Calculated properties

1. AuCuAl2Se4 (space group I-4): DFT-PBEsol frequency of the lowest Γ-point optical mode (negative values denote imaginary frequencies) 20.31 cm^-1
2. CaAl2S4 (space group R-3m): DD-r²SCANH theoretical bandgap energy 3.67 eV [experiment: CaAl2S4 (Fddd): optical gap 4.83 eV (at 13 K, by optical absorption, on a single crystal)]
3. A15 IrMo3: BEEF-vdW formation energy from the elements -0.09 eV atom⁻¹
4. triclinic Cd4Hg2S4SeTe (space group P1), +4.5% biaxial strain in the (001) plane: Stillinger-Weber (force field) frequency of the lowest Γ-point optical mode (negative values denote imaginary frequencies) 61.60 cm^-1